{"compound": "MnFeCoSi", "space_group": "F-43m", "method": "r²SCAN", "net magnetic moment [μB per atom]": 1.00, "lab value": "saturation moment per atom = 0.8825 μB (single crystal, 50 K, magnetometry)"}